Computed values

Q: What does vdW-DF2 give for monoclinic MgZn3Se4 in Pm?
A: The volume is 26.2 Å³/atom.

Task: estimate the r²SCAN result for RbKS5 in Cm (at 4.5 GPa).
Answer: volume 24.1 Å³/atom

Q: What does HSE give for SrLaRh2N2 in P-4m2?
A: The volume is 18.1 Å³/atom.

Q: What does SCAN give for cubic HfZr3N in Pm-3m?
A: The volume is 18.7 Å³/atom.

Q: What does HSE give for Hg3ZnTe4 in Amm2 (at 4 GPa)?
A: The volume is 31.2 Å³/atom.

Task: estimate the r²SCAN result for hexagonal TaSnSe2 in P-6m2 (-2.25% uniaxial strain parallel to [1-100]).
Answer: volume 23.3 Å³/atom

Task: estimate the HISS result for TaNb5 in Cmmm.
Answer: volume 17.9 Å³/atom

Task: estimate the r2SCAN+SOC result for PbZn3STe3 in R3m.
Answer: volume 29.7 Å³/atom

Q: What does GGA-PBEsol give for CuPt-ordered GaAlAs2 in R3m?
A: The volume is 23.3 Å³/atom.

Task: estimate the TM result for tetragonal Y2BiO2 in I4/mmm.
Answer: volume 19.9 Å³/atom

Task: estimate the GGA-PBEsol result for CaMg5Se6 in C2/m (+0.5% biaxial strain in the (100) plane).
Answer: volume 21.2 Å³/atom

Task: estimate the DFT-LDA result for Na2O in P42/mnm.
Answer: volume 15.5 Å³/atom
In experiments on Na2O (Fm-3m), the volume is 14.25 Å³/atom (diffraction).

Q: What does GGA-PBEsol give for orthorhombic Ti2IrRh3Sn2 in C222?
A: The volume is 15.3 Å³/atom.

Q: What does HSE12s give for orthorhombic Zr2Zn3In in Pmm2?
A: The volume is 18.6 Å³/atom.

Task: estimate the MACE-MPA-0 (machine-learned potential) result for rhombohedral Au3C in R-3m.
Answer: volume 19.1 Å³/atom

Q: What does GFN1-xTB (tight binding) give for rock-salt PbSe in Fm-3m?
A: The volume is 26.0 Å³/atom.
As measured, it has a volume of 28.45 Å³/atom (120 K, diffraction).

Task: estimate the PET-OMat-S (machine-learned potential) result for alpha-YC2.
Answer: volume 14.0 Å³/atom
In experiments on YC2 (I4/mmm), the volume is 13.95 Å³/atom (diffraction).

Q: What does DFT-LDA give for rhombohedral NbMoCN in R3m (at 5 GPa)?
A: The volume is 10.3 Å³/atom.

Q: What does r2SCAN+D3(BJ)-ATM+SOC give for monoclinic Sc6Bi2SbS3 in C2/m (+1.6% uniaxial strain parallel to [010])?
A: The volume is 21.5 Å³/atom.

Task: estimate the SG4 result for tetragonal LuY3Ag2 in P4/mmm.
Answer: volume 25.4 Å³/atom

Q: What does DFT-LDA give for tetragonal BaRu2AsP in I4mm?
A: The volume is 19.6 Å³/atom.

Q: What does rVV10 give for monoclinic GeS2 in P2_1/c?
A: The volume is 24.5 Å³/atom.
Experimentally, GeS2 (I-42d) has a volume of 22.88 Å³/atom (diffraction).

Task: estimate the GGA-PBEsol result for rhombohedral Li3MoO3F3 in R3 (+2% isotropic strain within the (0001) plane).
Answer: volume 10.5 Å³/atom

Task: estimate the r²SCAN result for trigonal Ca3Ag2Zn2P4 in P-3m1.
Answer: volume 20.2 Å³/atom